- Cu₂HgSnS₄ (No. 31), substitutional As on the S site (AsS) (site 3 of 3), 6.25% As-doped: HSE06 theoretical largest energy gap near the Fermi level 0.569 eV, theoretical gap between the highest occupied and lowest unoccupied levels 0.000 eV [expt.: undoped Cu2HgSnS4 (I-42m): band gap = 0.9 eV (powder, diffuse reflectance)]